DFT results

Crystal & Space group & Functional & Average volume per atom [Å^3/atom] & expt. \\
\hline
anti-CdI2-type Ti2O & P-3m1 & DFT-PBE & 12 & - \\
I$_{3}$ClF$_{12}$ & Cm & PET-MAD-S 1.6+D3(BJ) (machine-learned potential) & 16 & - \\
L21 NbRu$_{2}$Al & - & DFT-r2SCAN & 15 & volume = 14.43 Å³/atom (diffraction) \\
rock-salt lead(II) selenide & - & DFT (LDA) & 27 & volume = 28.45 Å³/atom (120 K, diffraction) \\
HfTiTe$_{10}$ & Amm2 & PBE+D3(BJ) & 31 & - \\
Ru$_{2}$GaP & P2$_{1}$ & PET-OMat-S (machine-learned potential) & 14 & - \\
MgZnAl4S8 & F-43m & DFT-PBEsol & 18 & - \\
Sn$_{2}$AsPCl$_{2}$ & Pm & PET-OMat-S+D3(BJ) (machine-learned potential) & 29 & - \\
Al$_{2}$TeSe & R3m & PET-OMat-S+D3(BJ) (machine-learned potential) & 27 & - \\
LaAu & Cmcm & PET-OMat-S (machine-learned potential) & 28 & - \\
MnP-type palladium monogermanide & - & PET-OMat-S (machine-learned potential) & 17 & volume = 15.75 Å³/atom (diffraction) \\
CuAu-ordered AlGaN$_{2}$ & - & PET-OMat-S (machine-learned potential) & 11 & - \\
MgAl$_{2}$ & Cmcm & DFT-PBE & 18 & - \\
wurtzite AlP & P63mc & PET-OMAD-S (machine-learned potential) & 20 & - \\
molybdenum & - & RPBE & 16 & volume = 15.57 Å³/atom (diffraction) \\
Al5Ga3As4Sb4 & Pm & PET-MAD-S 1.6 (machine-learned potential) & 26 & - \\
GeSc$_{2}$SeTe$_{3}$ & Imm2 & DFT (LDA) & 26 & - \\
Zn$_{5}$S$_{4}$Se & Imm2 & PET-MAD-S 1.6 (machine-learned potential) & 20 & - \\
Ba$_{6}$N$_{2}$AsP & Fm$\bar{3}$m & WC & 31 & - \\
monoclinic Ge₃SSeTe & Cm & DFT-PBE & 24 & - \\
potassium chloride & - & DFT-PBEsol & 30 & volume = 31.15 Å³/atom (diffraction) \\
InGa$_{3}$Al$_{2}$As$_{2}$N$_{4}$ & Cm & DFT-PBE & 15 & - \\
niobium arsenide & Cc & DFT-PBE & 18 & NbAs (I41md): volume = 17.39 Å³/atom (diffraction) \\
ε-gallium(II) telluride & - & PBEsol+D3 & 30 & GaTe (C2/m): volume = 29.94 Å³/atom (diffraction) \\